Q: What does HSE06+D3(BJ) give for ClHLu (R3̄m, No. 166)?
A: The computed band gap is 0.00 eV.

Task: estimate the PET-OMat-S (machine-learned potential) result for the Cu₃In (1 0 0) surface (I4/mmm, No. 139) (7.6 Å film).
Answer: E_surf 1.16 J/m2

Task: estimate the r²SCAN+SOC result for a neutral Pt antisite on the Rh site in PtRh (I4₁/amd, No. 141) (32-atom cell, Pt-rich) (remark: doubtful: it includes the strain energy of another functional's geometry).
Answer: ΔE_f 0.02 eV

Q: What does mTASK give for Co₅Ni₂Ru₃ (Amm2, No. 38)?
A: The density of states within about 0.4 eV of the Fermi energy is 0.888 states/eV per atom, the spin polarisation in the vicinity of the Fermi level is -32.34 % and the max. atomic spin moment m_s is 2.096 Bohr magnetons.

Q: What does DFT (PBEsol) give for a (010) slab of CoGePt (about 9 Å thick (on the ordered crystal's own axes))?
A: The lattice parameter a is 3.773 Å, the cell length b is 5.806 Å, the nearest-neighbor distance averaged over all atoms is 2.392 Å and the height difference Δz between the highest and lowest atoms is 7.514 Å.

Q: What does PBEsol+DMFT give for the MoO₆TaV (1 0 0) surface (P4̄2₁m, No. 113) (9.5 Å film)?
A: The largest screened d-shell local moment in the paramagnetic phase is 0.948 Bohr magnetons and the instantaneous d-shell moment (maximum over sites) is 1.792 Bohr magnetons.

Q: What does optPBE-vdW give for SnSeCNF (Pnma)?
A: The heat of formation is -0.62 eV per atom.

Q: What does r²SCAN+SOC give for Ca₆IrSr₂ (Fm3̄m, No. 225)?
A: The density of states within about 0.4 eV of the Fermi energy is 0.877 states/eV per atom.

Task: estimate the DFT (PBEsol) result for the (11-20) surface of La2PTe (R3m) (12.7 Å film).
Answer: density of states within about 0.2 eV of the Fermi energy 0.565 states/eV per atom

Q: What does DFT (PBEsol) give for the orthorhombic perovskite GaO₃Y (1 0 0) surface (11.1 Å film)?
A: The E_surf is 1.33 J/m2.

Q: What does DFT (r2SCAN) give for C incorporated on the N sublattice in NPdVZr₂ (P4/mmm, No. 123) (1 in 6) (remark: doubtful: the cells may be in different spin or electronic states, so their differences needn't come from the stated change)?
A: The lattice parameter a is 4.495 Å, the c lattice constant is 3.899 Å, the doped-site bond distance d_avg, averaged over the 2 nearest neighbours is 1.958 Å and the relative variation of the volume per atom is 1.508 %.

Task: estimate the MACE-MPA-0 (machine-learned potential) result for Cu3NiTe2Se2 (Cmm2).
Answer: Hill shear modulus 7.03 GPa, Young's modulus (Voigt–Reuss–Hill average) 18.73 GPa, frequency of the highest optical mode at Γ in the computed cell 207.3 cm⁻¹, mixing energy relative to Cu₃NiTe₄ and Cu₃NiSe₄ in the P4̄3m structure -10.90 meV atom⁻¹, Hill-averaged Poisson ratio 0.332 and polycrystalline longitudinal sound velocity 2.184 km/s

Q: What does DFT (PBEsol) give for the (010) surface of K2N2Cl (C2/m) (12.6 Å film)?
A: The E_surf is 0.23 J/m2.

Task: estimate the PET-OMat-S (machine-learned potential) result for dimagnesium silicide (Fm3̄m, No. 225).
Answer: Hill shear modulus 45.83 GPa, Young's modulus (Voigt–Reuss–Hill average) 110.0 GPa, C11 127.0 GPa, C12 28.32 GPa, C44 43.65 GPa and Hill-averaged Poisson ratio 0.200
As measured, Mg2Si (Fm-3m) has a shear modulus of 47.6 GPa (single crystal, isotropic average of measured single-crystal elastic constants), a Young's modulus of 110 GPa (resonant ultrasound), a C11 of 121 GPa (300 K), a C12 of 22 GPa (300 K), a C44 of 46.4 GPa (300 K) and a Poisson's ratio of 0.18.

Task: estimate the SG4 result for the BiKSTe (112̄0) surface (R3m, No. 160) (4.3 Å film).
Answer: E_vac − E_VBM 4.36 eV

Task: estimate the DFT (r2SCAN) result for RbBr4 (P1).
Answer: lattice parameter a 5.735 Å, cell length b 7.415 Å and c lattice constant 9.292 Å

Task: estimate the PET-MAD-S 1.6 (machine-learned potential) result for Pd₆SiY₂ (R3̄m, No. 166).
Answer: heat of formation -0.94 eV per atom

Task: estimate the PET-OMAD-S (machine-learned potential) result for Ag₃AuSe₂ (R32, No. 155).
Answer: heat of formation -0.02 eV per atom
In the lab, Ag3AuSe2 (I4132) shows a formation enthalpy of -77 kJ/mol (at 298 K, by galvanic cell measurements).

Task: estimate the HISS result for a neutral Ga antisite on the Mg site (next to 2 Ga and 10 Mg) in GaMg₁₄Sn (P6̄m2, No. 187) (32-atom cell).
Answer: density of states within about 0.4 eV of the Fermi energy 0.354 states/eV per atom

Task: estimate the HSE03 result for the Al₂As₂InSb (1 0 0) surface (I4̄m2, No. 119) (8.5 Å film).
Answer: computed band gap 1.30 eV

Q: What does DFT (r2SCAN) give for Rh3NiPt3 (Cmcm)?
A: The computed band gap is 0.00 eV.

Q: What does DFT (PBEsol) give for the CdGeSe₄Tl₂ (0 0 1) surface (I4̄2m, No. 121) (6.7 Å film)?
A: The EA is 5.28 eV.

Q: What does DFT (r2SCAN) give for a neutral O interstitial in AlAsIn₅N₅ (P3m1, No. 156) (36-atom cell)?
A: The computed largest energy gap near the Fermi level is 0.277 eV and the computed energy gap between occupied and unoccupied states is 0.000 eV.

Q: What does DFT-LDA give for Bi incorporated on the Se sublattice in IrPS₃Se (P1̄, No. 2) (1 in 6) (remark: doubtful: it includes the strain energy of another functional's geometry)?
A: The substitution energy E_sub is 1.31 eV.